LC-ωPBE gives monoclinic Cs2ScAlTe4 [#5] a computed E_gap of 7.39 eV.

DFT (r2SCAN) predicts that tetragonal Rb2CdF2I2 [#139] (ε_biax = -1% in the (001) plane) has a computed E_gap of 3.01 eV.

TM predicts that Sc3Zn2In [P4/mmm] has a computed E_gap of 0.00 eV.

B1WC gives Na3IF2 [P-3m1] a computed E_gap of 2.20 eV.

hybrid DFT (HSE06) gives Hg2Mg4SeTe5 [P3m1] (+1.6% uniaxial strain along [11-20], other dimensions held) a computed E_gap of 0.66 eV.

rVV10 gives 3R-WSe2 [R3m] a computed E_gap of 0.95 eV. As measured, WSe2 (2H, P63/mmc) has a band gap of 1.2 eV.

HSE06+D3(BJ) predicts that Cr2CP2 [C2/m] (on the lattice of V2CP2) has a computed E_gap of 0.00 eV.

HSEsol predicts that La6MoO12 [R-3] has a computed E_gap of 3.70 eV.

evGW@r²SCAN gives wolframite-type gallium tantalate [#13] a computed E_gap of 6.01 eV. Experiment gives it a band gap of 4.61 eV (powder, diffuse reflectance).

B3PW91 predicts that GaBNAs [P-6m2] (-1% biaxial strain in the (0001) plane) has a computed E_gap of 0.87 eV.

DFT (PBEsol) gives tetragonal AgScGeS4 [#82] a computed E_gap of 1.48 eV.

DFT (PBEsol) gives orthorhombic Li2MgIr3Ni3Ga3 [#44] a computed E_gap of 0.00 eV.

LDA (VWN) gives tetragonal Pt2NiGa [#123] ([001]–[100] shear strain: +2.25%) a computed E_gap of 0.00 eV.

DFT (PBEsol) gives Z phase (NbCrN) (+2% [001] uniaxial strain) a computed E_gap of 0.00 eV.

N12 gives orthorhombic Mn2FeGe3 [#65] a computed E_gap of 0.00 eV.

hybrid DFT (HSE06) predicts that cubic beryllium peroxide [#205] has a computed E_gap of 6.38 eV.

hybrid DFT (HSE06) predicts that scheelite-type barium tungstate [#88] (at 4.5 GPa) has a computed E_gap of 6.32 eV.

hybrid DFT (HSE06) gives Zn5S3Se2 [I-4m2] a computed E_gap of 2.83 eV.

DFT (PBEsol) gives tetragonal magnesium gallium selenide [#111] a computed E_gap of 1.22 eV. Experiment gives MgGa2Se4 (defect chalcopyrite-like, tetragonal, I-4) a band gap of 2.96 eV (powder, 300 K, UV-Vis-NIR diffuse reflectance).

hybrid DFT (HSE06) gives ZrNiSb [P63mc] a computed E_gap of 0.00 eV.

DD-r²SCANH predicts that rhombohedral Ga3AlP2As2 [#160] has a computed E_gap of 2.15 eV.

optB86b-vdW predicts that HfTa2Zr3N6 [P-6m2] has a computed E_gap of 0.00 eV.

LC-ωPBE gives CaZnOS [P3m1] a computed E_gap of 8.98 eV. Experimentally, CaZnOS (P63mc) has an optical gap of 4.5 eV (the peak of the host exciton's band, not its onset, at 10 K, by luminescence excitation spectroscopy, on a powder).

evGW0@r²SCAN gives rhombohedral YIn3Cu4O8 [#166] a computed E_gap of 2.35 eV.